{"formula": "tetragonal YBi2O4I", "sg": "P4/mmm, tetragonal", "xc": "HSE06", "calculated minimum direct band gap [eV]": 2.68}
{"formula": "monoclinic ThTeO4", "sg": "P2_1/c, monoclinic", "xc": "r2SCAN+D4", "net magnetic moment μ [μB per atom]": 0.0}
{"formula": "hexagonal germanium dioxide", "measured": "formation enthalpy = -537.6 kJ/mol (hexagonal)", "xc": "r2SCAN", "formation energy [eV per atom]": -1.8}
{"formula": "K2PdF4", "sg": "I4/mmm", "xc": "HSE06", "calculated band gap [eV]": 4.5}
{"formula": "H/Ge4Si1/H (strain ε = −1%, hole density p2D = 15×10¹² cm⁻²)", "xc": "VASP (PBE, rigid bands)", "Stark shift of Eg [meV]": 26, "V_gate [V]": -0.747, "capacitive effective thickness [nm]": 1.79}
{"formula": "NdZn2", "sg": "Imma", "xc": "r2SCAN", "formation energy [eV per atom]": -0.4}
{"formula": "SiO2: α-quartz with 3 O added, in charge state −2, structure 4ad790", "xc": "Our DFT code (PBEsol)", "E − E_initial [eV]": -0.48}
{"formula": "Ba2ZnAsN", "sg": "P21/m", "xc": "DD-RSH-CAM with spin-orbit coupling", "calculated difference between the lowest direct and fundamental band gaps (E_dir − Eg) in DD-RSH-CAM [eV]": 0.05}
{"formula": "tetragonal Pt3Si", "sg": "I4/mcm, tetragonal", "xc": "r2SCAN", "net magnetic moment μ [μB per atom]": 0.0}
{"formula": "Ba2NiCoO6", "sg": "C2/m", "xc": "r2SCAN+U", "average volume per atom [Å³ per atom]": 13}
{"formula": "Si: the Si(001) surface with 1 C, 1 Ge and 1 H added, structure b05b10", "xc": "Our DFT code (PBEsol)", "E − E_initial [eV]": -0.42}
{"formula": "BaCo2Al9", "sg": "P6/mmm", "measured": "band gap = 0 eV (hexagonal BaFe2Al9 type, metallic, no gap)", "xc": "r2SCAN", "calculated band gap [eV]": 0.0}
{"formula": "orthorhombic Ag2ZnCl4", "sg": "Fddd, orthorhombic", "xc": "r2SCAN+D4", "formation energy [eV per atom]": -1.0}
{"formula": "rhombohedral ordered GaSe0.5S0.5", "sg": "R3m, rhombohedral", "xc": "HSE06+D3", "formation energy [eV per atom]": -0.7}
{"formula": "Gd3Sc3IrPd2", "sg": "P-62m", "xc": "PBE", "calculated band gap [eV]": 0.0}
{"formula": "CuGaO2 doped to 10^18.5 cm⁻³ with lithium and prepared at a growth temperature of 970 °C, a copper share of 1 and an anion share of 0.54", "xc": "VASP (PBEsol with hybrid band edges)", "log10 of the compensating charge density in cm⁻³": 17.93}